* nevskite (BiSe), +0.5% isotropic strain within the (0001) plane: PET-OMAD-S+D3(BJ) (machine-learned potential) energy relative to the unstrained cell 0.183 meV/atom, mean in-plane stress, positive in tension 0.176 GPa
* TaNb7N8 [P2/m]: PBEsol lattice constant a 5.385 Å, lattice constant b 3.086 Å, lattice constant c 10.27 Å, density 9.318 g/cm³, mean distance to the nearest neighbour 2.159 Å, β of the conventional cell 99.93 °
* K2SnGeCl6 [Pm], (100) plane strained biaxially by +1.5%, remaining dimensions unchanged: LAK energy relative to the unstrained cell 0.890 meV/atom, mean in-plane stress, positive in tension 0.421 GPa
* Pt3CuAl4 [R3]: EAM (force field) (remark: without LO-TO splitting) highest zone-center phonon frequency 313 cm⁻¹
* Pb2SnTiO6 [Amm2]: PW91 mean electron effective mass 0.49 electron masses
* In2GaAl3N6 [Cm], under uniaxial strain of +1.2% in the [100] direction: PBEsol mean electron effective mass 0.19 electron masses
* Mn2PCl [P4mm], constrained to the Mn2AsCl lattice: TPSS net magnetic moment 0.00 μB per atom
* MgZnO2 [P3m1], -2% biaxial strain in the (10-10) plane: PBE volume 12.0 Å³ per atom
* CdMnTe2 [P-3m1]: PBEsol net magnetic moment 1.18 μB per atom
* ordered Ga0.25Al0.75N [Pm]: PBEsol calculated smallest direct gap 3.328 eV [observed: Ga0.25Al0.75N (alloy, wurtzite, P63mc): band gap = 5.25 eV (film, 300 K, deep-UV photoluminescence)]
* In4NPSb2 [R3m]: PBE volume 28.6 Å³ per atom
* rock-salt TaC [Fm-3m], +2% uniaxial strain along [111]: PBE density of states within about 0.2 eV of the Fermi level 0.325 states/eV per atom, mean Fermi velocity 9.294 10⁵ m/s, energy relative to the unstrained cell 5.385 meV/atom, uniaxial stress, positive in tension 8.292 GPa
* Mo2S3Se, sheet, +2% biaxial strain in its plane: PBE calculated band gap 1.18 eV
* CoNi3SiGe3 [Pm]: MACE-MPA-0 (machine-learned potential) shear modulus (Hill average) 65.68 GPa, Young's modulus (Hill average) 171.5 GPa
* LiHTa2O6 [R3]: vdW-DF (remark: doubtful: it includes the strain energy of another functional's geometry) formation energy -2.42 eV per atom
* ordered Ge0.25Si0.75 [P-4m2]: HSE06 calculated band gap 0.94 eV